When Cu2GeI4 (space group R-3m) is calculated with r2SCAN+rVV10, the average volume per atom is 30 Å³ per atom.
When CoCr2O6 (space group P42/mnm) is calculated with r2SCAN, the average volume per atom is 9 Å³ per atom.
We ran r2SCAN on Ti3Mo2GeC4 (space group P6_3/mmc) and found that its average volume per atom is 11 Å³ per atom.
When NiSi3P4 (space group I-42m) is calculated with r2SCAN, the average volume per atom is 17 Å³ per atom. When NiSi3P4 (I-42m) is measured, the volume is 17.22 Å³/atom (diffraction).
When LiTl11Pa4F32 (space group P1) is calculated with PBE0, the average volume per atom is 19 Å³ per atom.
We ran r2SCAN on Ba2CrS4 (space group Pnma) and found that its average volume per atom is 27 Å³ per atom.
When 3R graphite (C) is calculated with r2SCAN+D4, the average volume per atom is 9 Å³ per atom. As measured, it has a volume of 8.74 Å³/atom (diffraction).
When Sc2MgC (space group R-3m) is calculated with r2SCAN, the average volume per atom is 20 Å³ per atom.